DFT results

1. TiPtS3Se [P3m1]: r²SCAN+D3(BJ) net spin moment 0.1 μB per atom
2. SiTe [Cmc21], -3% biaxial strain in the (010) plane: GW (G0W0@r²SCAN) calculated band-gap energy 1.0 eV [expt.: unstrained SiTe (amorphous): optical gap = 1.24 eV (mobility edge to mobility edge transition, pump-probe reflectivity)]
3. 9R-BaRuO3 [R-3m], -2.4% uniaxial strain along [11-20]: GGA-PBEsol (remark: without LO-TO splitting) ω_max(Γ) 696 cm^-1 [expt.: unstrained BaRuO3 (9-layer polytype, R-3m): highest zone-centre phonon = 625 cm⁻¹ (single crystal, 300 K, Raman scattering)]
4. Pb3ZnSeTe3 [Pm]: HSE formation energy per atom -0.4 eV per atom
5. Pb2SnSTe2 [P3m1]: PET-OMat-S (machine-learned potential) elastic stiffness c11 38.85 GPa, elastic stiffness c12 41.49 GPa, elastic stiffness c13 22.06 GPa, elastic stiffness c33 36.65 GPa, elastic stiffness c44 -32.13 GPa
6. Si4GeSn3 [Cmm2], +3% biaxial strain in the (001) plane: GFN1-xTB (tight binding) average volume per atom 26 A^3/atom
7. Tl4As3Bi [Amm2]: vdW-DF-cx average volume per atom 34 A^3/atom
8. Ba3MgO4 [Pm-3m]: r²SCAN+D4 calculated band-gap energy 1.1 eV
9. Cu2HgGeSSe3 [Cm]: HSE average volume per atom 23 A^3/atom
10. Pb3Si5 [I-42m]: SevenNet-0 (machine-learned potential) (remark: without LO-TO splitting) ω_max(Γ) 381 cm^-1
11. Ti6ZnSi [P-6m2]: HSE average volume per atom 16 A^3/atom
12. IrNi2InB [P4/mmm]: vdW-DF-C09 mean density of states in a window of roughly ±0.2 eV centred on EF 0.526 states/eV per atom